When a (100) slab of tetragonal MgBeSn₂As₄ (space group I4̄) (11.6 Å film) is calculated with HISS, the theoretical minimum vertical band gap is 1.425 eV. We ran r²SCAN on the (001) surface of Rb2TiBr4I2 (space group C2/m) (12.4 Å film) and found that its theoretical minimum vertical band gap is 1.507 eV. In experiments on bulk Li2CdGeS4 (Pmn21), the optical gap is 3.1 eV (at an unstated temperature, by diffuse reflectance). When a (110) slab of wurtz-stannite Li₂CdGeS₄ (10.2 Å film) is calculated with HSE06, the theoretical minimum vertical band gap is 3.713 eV. We ran HSE12s on orthorhombic Hg₃Zn₂Te₅ (space group Imm2) and found that its theoretical minimum vertical band gap is 0.774 eV. Measurements on bulk C (diamond, Fd-3m) find a smallest direct gap of 7.12 eV (natural diamond, onset of direct absorption, optical absorption). When a (111) slab of cubic C (space group Fd3̄m) (10.3 Å film, hydrogen-capped) is calculated with GGA-PBEsol, the theoretical minimum vertical band gap is 2.812 eV. We ran HSE06 on a (110) slab of monoclinic Ta₂Se₃ (space group P2₁/m) (8.9 Å film) and found that its theoretical minimum vertical band gap is 0.616 eV. We ran HISS on monoclinic AgOF (space group C2/m) (remark: doubtful) and found that its theoretical minimum vertical band gap is 1.631 eV. When InGa2AlSe6 (space group C2/c) is calculated with HSE06, the theoretical minimum vertical band gap is 1.069 eV. When tetragonal Rb₂Hg₂SnI₄ (space group I4/mmm) is calculated with GGA-PBEsol (remark: doubtful: the gap is so narrow that the bands may be crossed or inverted), the theoretical minimum vertical band gap is 0.862 eV. In experiments on WMoS2Se2 (alloy, P63/mmc), the optical gap is 1.74 eV (nanostructure, UV-Vis absorbance). When monoclinic WMoS₂Se₂ (space group C2/m) is calculated with HSE06+D3, the theoretical minimum vertical band gap is 2.029 eV. We ran HISS on a (112̄0) slab of rhombohedral Cd₂Zn₃S₂Se₃ (space group R3m) (8.0 Å film) and found that its theoretical minimum vertical band gap is 3.107 eV. In experiments on bulk BeO (P63mc), the band gap is 10.6 eV. When a (110) slab of cubic BeO (space group F4̄3m) (13.4 Å film) is calculated with HSE06, the theoretical minimum vertical band gap is 7.421 eV. When a (010) slab of orthorhombic HfTi₂SiO₈ (space group Cmm2) (9.7 Å film) is calculated with HISS+SOC, the theoretical minimum vertical band gap is 3.484 eV. We ran HSE06 on CsRbAu2 (space group Amm2) and found that its theoretical minimum vertical band gap is 0.353 eV. When rhombohedral BaPb₂C₂O₆F₂ (space group R3̄m) is calculated with r2SCAN+rVV10, the theoretical minimum vertical band gap is 4.708 eV. In experiments on Mo0.8W0.2S2 (alloy, P63/mmc), the optical gap is 1.82 eV (monolayer, PL emission energy, photoluminescence). When a sheet of monoclinic WMo₄S₁₀ (space group Cm) (1 layer) is calculated with HSE12, the theoretical minimum vertical band gap is 2.341 eV and the hole conductivity effective mass (directional harmonic mean) is 0.431 m_0.